NiAs-type BeSe / PBEsol+SOC / computed smallest direct gap 2.364 eV; vs expt.: BeSe (zincblende, F-43m): smallest direct gap = 5.5 eV (direct gap at zone centre)
2H-ScCuO2 (P63/mmc), +1.5% shear strain between [11-20] and [1-100] / CAM-B3LYP / computed smallest direct gap 7.003 eV; vs expt.: unstrained ScCuO2 (3-layer polytype, R-3m): optical gap = 3.88 eV (powder, UV-vis absorption spectra)
MgPb2SeTe2 (I4/mmm, No. 139) / DFT-HSE06 / computed smallest direct gap 1.540 eV / hole mass (harmonic mean over directions) 0.154 m_e
ordered In0.2Ga0.2Al0.6Sb (R3m, No. 160), (0001)-plane biaxial strain: +3%, cell clamped out of plane / DFT-HSE06 / computed smallest direct gap 0.534 eV
foordite Nb2SnO6, uniaxial strain ε = -2.4% along [100] / DFT-r2SCAN / computed smallest direct gap 1.994 eV
MoSe2 (P-6m2, No. 187), at 1 gigapascals / rev-vdW-DF2 / computed smallest direct gap 1.454 eV; vs expt.: MoSe2 (P63/mmc) at ambient pressure: smallest direct gap = 1.42 eV (bulk)
Cu2BaO2 (I4_1/amd, No. 141), (110)-plane biaxial strain: +3%, cell clamped out of plane / DFT (LDA) / computed smallest direct gap 1.521 eV
ordered Sr0.5Ca0.5Te2 (P4/nbm, No. 125) / DFT (LDA) (remark: doubtful: the gap is so narrow that the bands may be crossed or inverted) / computed smallest direct gap 1.092 eV